Simulation summary

chalcopyrite CuGaTe2 (I-42d) | r²SCANh | calculated maximum bandgap in the neighbourhood of the Fermi energy 1.335 eV | calculated energy gap between occupied and unoccupied states 1.335 eV; vs experiment: band gap = 1.2 eV